Simulation summary

MgAg₂ (space group Immm, No. 71) by DFT-LDA => lowest optical phonon at the zone centre (negative if imaginary) 113.0 cm⁻¹
InS (space group C2/m, No. 12), ultrathin sheet, 3-layer stack by PBE+D3(BJ) => mean distance to the nearest neighbour 2.556 Å, height between the outermost atoms 11.48 Å, mean spacing of the layers 4.237 Å
Li₃Ag₂F₅ (space group Immm, No. 71) by DFT (PBE) => formation energy -2.06 eV/atom
ordered Na₀.₇₅Li₀.₂₅AlO₂ (space group C2, No. 5) by DFT (PBEsol) => bulk modulus 81 GPa
InTe (space group R3m), sheet, 1 layer by PBE0@PBE => electron affinity 3.30 eV
FeSi-type OsSi (space group P213) by PET-MAD-S 1.6 (machine-learned potential) => volume 13.4 Å³/atom [measured: volume = 13.22 Å³/atom (diffraction)]
ordered Zr₀.₅Ti₀.₅Si₂(010) surface (space group Amm2, No. 38), film thickness 3.6 Å by DFT (PBEsol) => work function 4.36 eV
BaSrAl4Ga4 (space group C2/m) by MACE-MPA-0 (machine-learned potential) => shear modulus (Hill average) 29.35 GPa, Young's modulus (Hill average) 73.80 GPa, highest zone-centre vibration of the computed cell 236.7 cm⁻¹, energy of mixing from BaSrGa8 and BaSrAl8 in the C2/m structure -41.44 meV/atom, Poisson's ratio (Hill average) 0.257, longitudinal speed of sound in a polycrystal 4.421 km/s